DFT results

At the r2SCAN meta-GGA level, ordered Ge0.5Si0.5O2 [P21, #4] (+0.5% uniaxial strain along [100]) shows a mean atomic volume of 15.5 A^3/atom.

According to r2SCAN meta-GGA, SrGaAl2Si [P-3m1, #164] (-2% uniaxial strain along [1-100]) has a mean atomic volume of 23.1 A^3/atom.

According to DFT (PBEsol), Fe6CoPt [Amm2] has a mean atomic volume of 11.8 A^3/atom.

At the r2SCAN meta-GGA level, ordered GaP0.2As0.8 [R3m, #160] (+1% biaxial strain in the (0001) plane) shows a mean atomic volume of 22.6 A^3/atom.

According to DFT (PBE), BaCaBi [I4/mmm, #139] has a mean atomic volume of 39.3 A^3/atom.

According to GFN1-xTB (tight binding), ordered GaP0.75As0.25 [Pmm2, #25] has a mean atomic volume of 22.8 A^3/atom.

At the EAM (force field) level, alpha-Ti [P63/mmc] shows a mean atomic volume of 17.9 A^3/atom. As measured, it has a volume of 17.64 Å³/atom (diffraction).

According to PET-OMat-S (machine-learned potential), NaCl-type LiI (at 2 GPa) has a mean atomic volume of 25.0 A^3/atom. When LiI (Fm-3m) at ambient pressure is measured, the volume is 27.00 Å³/atom (diffraction).

At the r2SCAN meta-GGA level, Ta5MoN6 [Pmm2] shows a mean atomic volume of 10.7 A^3/atom.

At the PBE+D3(BJ) level, NaH4BO4 [P21/c, #14] (at 1 GPa) shows a mean atomic volume of 8.3 A^3/atom. When NaH4BO4 (P21/c) at ambient pressure is measured, the volume is 8.88 Å³/atom (diffraction).

At the r2SCAN meta-GGA level, AlN (+0.75% biaxial strain in the (0001) plane) shows a mean atomic volume of 10.5 A^3/atom. In experiments on unstrained AlN (P63mc), the volume is 10.43 Å³/atom (diffraction).

At the SevenNet-l3i5+D3(BJ) (machine-learned potential) level, ordered SrZr0.5Ti0.5O3 [Amm2, #38] (at 4 GPa) shows a mean atomic volume of 13.2 A^3/atom.